DFT results

Crystal; Space group; System; Theory; Remark; top zone-centre optical mode [1/cm]; experimental value
Heusler alloy Ru2TiGe; -; under +1.8% shear between [110] and [001]; PBEsol; without LO-TO splitting; 248; -
Zn4Au4Y2CaSr; C2/m; +2.4% biaxial strain in (001), no Poisson relaxation; PBEsol; without LO-TO splitting; 175; -
chalcopyrite GaCuSe2; -; -; r²SCAN; without LO-TO splitting; 245; highest zone-centre phonon 273 cm⁻¹ (chalcopyrite, single crystal, E mode, Raman)
NaMgAgF6; P312; on the lattice of NaMgCuF6; PBEsol; "doubtful: the cells may be in different spin or electronic states, so their differences needn't come from the stated change; without LO-TO splitting"; 479; -
VTiHfN3; P3m1; +1.6% biaxial strain in (0001), no Poisson relaxation; PBEsol; without LO-TO splitting; 562; -
Mg2C; Fm-3m; (110) in-plane biaxial strain of +1.5%; LDA; without LO-TO splitting; 423; -
tetragonal WSrO4; -; uniaxial strain ∥ [110]: +1.6%, transverse dimensions constant; r²SCAN; without LO-TO splitting; 929; unstrained WSrO4 (I41/a): highest zone-centre phonon 921 cm⁻¹ (room-temperature Raman scattering)
Zr2HfBa3O9; P-3m1; under +3.38% shear between [0001] and [11-20]; HSE06; without LO-TO splitting; 802; -
Ni2LaCaSi4; Amm2; 2 GPa; PET-MAD-S 1.6 (machine-learned potential); without LO-TO splitting; 384; -
Al2Mg2S2Se3; P-3m1; -; r2SCAN+D3(BJ); without LO-TO splitting; 582; -
GaAlMg6; P4/mmm; -; PBEsol; without LO-TO splitting; 271; -
RbCl2F; P4/mmm; +1% uniaxial strain along [100]; LDA; without LO-TO splitting; 452; -
Au3VSe4; P-43m; -; PBEsol; without LO-TO splitting; 282; -
AgLi3Cl4; R3m; (0001) in-plane biaxial strain of +2%; r²SCAN; without LO-TO splitting; 407; -
Pt8Ta; I4/mmm; -; r²SCAN; without LO-TO splitting; 177; -
MnPt5; Cmmm; +2% biaxial strain in the (010) plane, other dimensions held; PET-OMat-S (machine-learned potential); without LO-TO splitting; 182; -
SnGa2Ni2; P-3m1; -4.5% biaxial strain in (0001), no Poisson relaxation; CHGNet 0.3.0 (machine-learned potential); without LO-TO splitting; 238; -
Zn2Cd4Se5Te; P3m1; 0.5 GPa; Stillinger-Weber (force field); without LO-TO splitting; 314; -
NiZnSi; Imma; -; PBEsol; without LO-TO splitting; 375; -
CaIr2SiPb; I4mm; on the lattice of CaIr2SiGe; HSE06; without LO-TO splitting; 478; -
Ga4Co3Mn; P4/mmm; under uniaxial strain of +3% in the [001] direction; r²SCAN; without LO-TO splitting; 249; -
RbK2NaCl4; P2/m; -; HSE06; without LO-TO splitting; 168; -
MgSe; R3m; under uniaxial strain of +3% in the [1-100] direction; PBEsol; without LO-TO splitting; 302; -
W2Ba3N6; I4/mmm; -; SevenNet-l3i5 (machine-learned potential); without LO-TO splitting; 844; -
Sn2CdMgP2As2; P1; uniaxial strain ∥ [100]: +3%, transverse dimensions constant; PET-OMat-S (machine-learned potential); without LO-TO splitting; 320; -
Ga2In4P3As3; P3m1; 4 GPa; PET-OMat-S (machine-learned potential); without LO-TO splitting; 366; -
Au4Ca2Ba2As3P; Cm; 2 GPa; PET-MAD-S 1.6 (machine-learned potential); without LO-TO splitting; 257; -
CuRb2KO2; I4/mmm; -; PBEsol; without LO-TO splitting; 617; -
NS2O; P-1; 8 GPa; r2SCAN+D3(BJ); without LO-TO splitting; 1189; -
SnMgS2; P63mc; -; r2SCAN+rVV10; without LO-TO splitting; 378; -
InTlNa2Br4; P2/m; under uniaxial strain of +1.5% in the [100] direction; r²SCAN; without LO-TO splitting; 151; -
Ag2InAu; P4/mmm; -; PBEsol; without LO-TO splitting; 151; -